BaSnF₆ (space group No. 148); HSE; calculated bandgap energy 7.72 eV
GeSb2Se4 (space group R-3m), -2.25% uniaxial strain along [0001]; PBE0; calculated bandgap energy 0.79 eV
Cs₂PbBr₄ (space group No. 12), biaxially strained by +1% in the (010) plane; LDA; calculated bandgap energy 2.72 eV
Cs₃Rb₃H₃BrCl₂ (space group No. 8); HSE; calculated bandgap energy 4.15 eV
Ba2CuO2F (space group R-3m); HSE; calculated bandgap energy 3.97 eV
ordered ZrSi₀.₅Ge₀.₅O₄ (space group No. 119), biaxially strained by -1% in the (110) plane; GW (G₀W₀@HSE06); calculated bandgap energy 7.32 eV
BaZrV₂O₈ (space group No. 164); r²SCAN; calculated bandgap energy 3.44 eV
Li2NaInCl6 (space group R3), -0.8% biaxial strain in the (10-10) plane; evGW@r²SCAN; calculated bandgap energy 7.34 eV
ZrTaSeTe3 (space group P3m1); r²SCAN+D3(BJ); calculated bandgap energy 0.00 eV
Nb2PtPd3 (space group Pmm2); HSE12s; calculated bandgap energy 0.00 eV
wolframite-type MgWO₄, +2% biaxial strain in (001), no Poisson relaxation; HSE; calculated bandgap energy 4.92 eV; vs expt.: unstrained MgWO4 (wolframite, monoclinic, P2/c): band gap = 4.06 eV
ordered Mg₀.₂₅Cd₀.₇₅Te₀.₇₅Se₀.₂₅ (space group No. 160); HSE; calculated bandgap energy 1.82 eV
ordered AlP₀.₅As₀.₅ (space group No. 115); r²SCAN0; calculated bandgap energy 3.02 eV
Zn2SeTe (space group R3m); GGA-PBEsol; calculated bandgap energy 0.38 eV; vs expt.: ZnSe0.5Te0.5 (alloy, F-43m): band gap = 2.12 eV
Pb₆HfO₈ (space group No. 225); GW (G₀W₀@r²SCAN); calculated bandgap energy 0.36 eV
TiNiCoAl (space group F-43m); HSE; calculated bandgap energy 0.00 eV
GeSiCSn (space group No. 160); TM; calculated bandgap energy 0.00 eV
RbAsCl₂F₂ (space group No. 5); DD-RSH-CAM; calculated bandgap energy 7.82 eV
Ga3As2Sb (space group Pmn21), on the lattice of Al3As2Sb; revTPSS; calculated bandgap energy 0.00 eV
tetradymite-type Bi2Te2Se (space group R-3m), +3.6% shear strain between [11-20] and [1-100]; HSE06+D3(BJ); calculated bandgap energy 0.30 eV; vs expt.: unstrained Bi2Te2Se (kawazulite, rhombohedral tetradymite-type, R-3m): band gap = 0.28 eV (295 K, infrared transmission)
AgIrS₂ (space group No. 166); r²SCAN0; calculated bandgap energy 2.73 eV
ZrSn2S5Se (space group P3m1); LDA; calculated bandgap energy 0.48 eV
BaMgCdGe₂ (space group No. 22); WC; calculated bandgap energy 0.00 eV
BeTe (space group No. 136), +2% axial strain along [110] at fixed cross-section; HISS+SOC; calculated bandgap energy 2.62 eV; vs expt.: unstrained BeTe (F-43m): band gap = 2.8 eV